When ordered Sn0.5Ge0.5O2 (space group Cmmm, #65) is calculated with DFT (PBEsol) (remark: doubtful), the average high-frequency dielectric constant is 4.647 and the polarization-averaged long-wavelength refractive index is 2.156. When zinc-blende CdS (+3% equibiaxial strain in (001)) is calculated with r²SCAN+D4 (remark: without LO-TO splitting), the highest optical phonon frequency at Γ is 232 cm^-1. In experiments on CdS (F-43m), the highest zone-centre phonon is 246 cm⁻¹ (film, 4.1 nm, 100 K, in situ resonant Raman). When AuSbPI (space group P3m1) is calculated with PBEsol+D3(BJ), the DOS near E_F (about ±0.2 eV) is 0.518 states/eV per atom. We ran TPSS on AuIn2Sn2Sb (space group R3m) (+1.2% biaxial strain in the (0001) plane) and found that its calculated bandgap energy is 0.0 eV.